Calculated properties

According to PBE+D4, a sheet of GaN has a calculated Eg^dir of 2.533 eV.
At the HSE06@PBE level, NaLi2F3 [Immm] (at 6 GPa) shows a calculated Eg^dir of 10.42 eV.
According to PBE0@PBE, SnGe2SiO8 [Immm] has a calculated Eg^dir of 4.553 eV.
According to DFT (PBEsol), InGaPAs [R3m] (-1.2% biaxial strain in the (0001) plane) (remark: doubtful: the gap is so narrow that the bands may be crossed or inverted) has a calculated Eg^dir of 0.024 eV.
At the DFT-LDA level, Li2ZrMoO6 [R3] shows a calculated Eg^dir of 2.645 eV.
At the DFT-LDA level, Rb2HgF4 [I4/mmm] (at the lattice parameters of Cs2HgF4) shows a calculated Eg^dir of 3.343 eV.
According to WC, HfSnO4 [Cmmm] (-2.4% uniaxial strain along [001]) has a calculated Eg^dir of 2.403 eV.
At the DFT (PBEsol) level, manganese silicon nitride [Pna21] shows a calculated Eg^dir of 1.452 eV.
According to GLLB-SC, HgMg3S4 [P3m1] has a calculated Eg^dir of 2.523 eV.
According to HSE06@PBE, ordered InP0.5As0.5 [F-43m] (-0.8% (001) biaxial strain) has a calculated Eg^dir of 0.815 eV.
According to hybrid DFT (HSE06), CaMgAsBr [Pmm2] has a calculated Eg^dir of 2.009 eV.
According to PBE+D3, Al5NP4 [Imm2] has a calculated Eg^dir of 0.562 eV.
At the GW (G0W0 from PBE) level, WZ indium phosphide shows a calculated Eg^dir of 1.268 eV. As measured, InP (P63mc) has a band gap of 1.42 eV (nanostructure, 300 K, photoluminescence).
According to HSE06@PBE, Al2SiO5 [Pnma] (at the lattice parameters of Ga2SiO5) has a calculated Eg^dir of 6.167 eV. Measurements on unstrained Al2SiO5 (Pnma) find a band gap of 9.1 eV (single crystal, XPS valence edge plus core-level electron energy loss onset).
According to PBE+D3(BJ), RbO3Cl [R3m] has a calculated Eg^dir of 5.332 eV.
According to LDA (VWN), anatase titanium dioxide [I41/amd] has a calculated Eg^dir of 2.376 eV. When it is measured, the smallest direct gap is 3.98 eV (anatase, experiment quoted from earlier work).